Simulation summary

Within AM05, CuHgBa2 in R3m, #160 is found to have a volume of 35.7 Å³ per atom.
Ni2YGeAs in I4mm, #107 was studied in HSE06, where its volume equals 15.7 Å³ per atom.
Within LDA, La3P2Te in Immm is found to have a volume of 28.3 Å³ per atom.
Within PBEsol, Mg3BN3 in P63/mmc (+1.5% uniaxial strain along [1-100]) is found to have a volume of 12.5 Å³ per atom. In experiments on unstrained Mg3BN3 (P63/mmc), the volume is 12.46 Å³/atom (diffraction).
Mo2W in Cmme, #67 was studied in r2SCAN+SOC, where its volume equals 15.7 Å³ per atom.
MgV2I6 in C2/m was studied in PET-OMat-S+D3(BJ) (machine-learned potential), where its volume equals 31.5 Å³ per atom.
Within PBEsol, MgCN2 in R-3m, #166 is found to have a volume of 10.8 Å³ per atom.
Ga3PSb2 in P3m1 was studied in HISS+SOC, where its volume equals 25.4 Å³ per atom.
Within MACE-MPA-0 (machine-learned potential), Al2CuRu3 in P4/mmm, #123 is found to have a volume of 13.4 Å³ per atom.
Within SOGGA, Na4Br3Cl in Pm-3m is found to have a volume of 24.8 Å³ per atom.
Zn3S2Se in R3m, #160 was studied in Stillinger-Weber (force field), where its volume equals 20.9 Å³ per atom.
Within r2SCAN, HgPb3STe3 in Pm, #6 is found to have a volume of 37.9 Å³ per atom.
ScIn2AlN4 in Cmmm (at 4.5 GPa) was studied in OFR2, where its volume equals 11.1 Å³ per atom.
Within LDA, AuNiTi2 in P4mm, #99 is found to have a volume of 14.3 Å³ per atom.
Gd2Si2O7 in C2/m (at 20 GPa) was studied in r2SCAN, where its volume equals 11.5 Å³ per atom. Measurements on Gd2Si2O7 (P-1) at ambient pressure find a volume of 12.29 Å³/atom (diffraction).
Within TM, Ti2HfSiC4 in P3m1, #156 (under biaxial strain of +0.8% in the (0001) plane) is found to have a volume of 13.0 Å³ per atom.
Within HSE06, Cd4SSeTe2 in P3m1, #156 is found to have a volume of 31.1 Å³ per atom.
BiRa4P3H4 in R3m, #160 was studied in PET-MAD-S 1.6 (machine-learned potential), where its volume equals 28.3 Å³ per atom.
ScNbSe4 in C2/m was studied in LC-ωPBE, where its volume equals 27.7 Å³ per atom.
Within PET-OMat-S (machine-learned potential), HgS in P63mc, #186 is found to have a volume of 27.0 Å³ per atom. As measured, HgS (F-43m) has a volume of 25.05 Å³/atom (diffraction).
Mo2ZrO8 in C2/m, #12 was studied in HSE06+D3(BJ), where its volume equals 14.9 Å³ per atom. In experiments on Mo2ZrO8 (C2/c), the volume is 13.00 Å³/atom (diffraction).
HfZrPd2 in Pmmm was studied in HISS, where its volume equals 18.5 Å³ per atom.
Ta2WCo in Fm-3m was studied in mBEEF, where its volume equals 15.3 Å³ per atom.
P4SeS in P-1, #2 was studied in r2SCAN+rVV10, where its volume equals 23.1 Å³ per atom.